DFT results

* MgPdNiIn (space group F-43m): rSCAN volume 16 Å³ per atom
* NaCl-type neptunium monophosphide: HSE06 volume 23 Å³ per atom
* PdZn8 (space group I4/mmm): PBEsol volume 14 Å³ per atom
* hexagonal SnGe (space group P6_3mc, No. 186): MACE-MPA-0 (machine-learned potential) volume 29 Å³ per atom
* tetragonal Sn2CoNiSr (space group P4/nmm, No. 129), (001)-plane biaxial strain: +0.5%: CHGNet 0.3.0 (machine-learned potential) volume 21 Å³ per atom
* InAg2Sb (space group P4/mmm): LDA volume 22 Å³ per atom
* hexagonal niobium diselenide (NbSe2) (space group P6_3mc, No. 186): r²SCAN+D3(BJ) volume 22 Å³ per atom [measured: NbSe2 (P-6m2): volume 21.56 Å³/atom (diffraction)]
* CoSc2O (space group R-3m): PBEsol volume 13 Å³ per atom
* trigonal SnLi2Br6 (space group P-31m, No. 162): rev-vdW-DF2 volume 27 Å³ per atom
* Ru3Co2 (space group I4/mmm), -1.2% uniaxial strain along [001]: LDA volume 12 Å³ per atom
* orthorhombic Li2GeTe3 (space group Imm2, No. 44): r2SCAN volume 30 Å³ per atom
* chalcopyrite copper gallium disulfide (space group I-42d, No. 122): PBE0-1/3 volume 19 Å³ per atom [measured: volume 18.72 Å³/atom (diffraction)]